Simulation summary

[PBE+D3(BJ)] trigonal Ga2B2N3P [P3m1]: V/N = 11.5 Å3/atom
[DFT-PBE] trigonal Pb3Ge13 [P3m1]: V/N = 27.3 Å3/atom
[SevenNet-l3i5+D3(BJ) (machine-learned potential)] orthorhombic AlIn2N3 [Imm2], -2.4% uniaxial strain along [001]: V/N = 13.7 Å3/atom
[DFT-PBEsol] Pd2NiGe2Si [P-4m2]: V/N = 14.5 Å3/atom
[DFT-PBEsol] orthorhombic Ta2O5 [Cmmm]: V/N = 13.8 Å3/atom [experiment: Ta2O5 (Pmmm): volume 12.73 Å³/atom (diffraction)]
[BLYP+D3(BJ)] hexagonal GaInCu2O4 [P-6m2], -0.75% uniaxial strain along [0001]: V/N = 12.8 Å3/atom
[rigid-ion Morse (force field)] Sr2ZrSnO6 [P4/mmm], at 2.5 GPa: V/N = 13.7 Å3/atom
[DFT-PBE] A15 GaMo3, +0.75% biaxial strain in the (001) plane: V/N = 15.4 Å3/atom [experiment: unstrained GaMo3 (Pm-3n): volume 15.11 Å³/atom (300 K, diffraction)]
[GFN1-xTB (tight binding)] orthorhombic Ru3TiO8 [Immm], +0.8% biaxial strain in the (001) plane: V/N = 10.4 Å3/atom
[DFT-PBE] orthorhombic PbHgPt [Imma]: V/N = 23.3 Å3/atom
[DFT-PBE] orthorhombic Pb4Zn4CoY2 [Pmm2], +1% biaxial strain in the (010) plane: V/N = 22.7 Å3/atom
[DFT (LDA)] tetragonal SnHgCu2S4 [I-42m]: V/N = 20.3 Å3/atom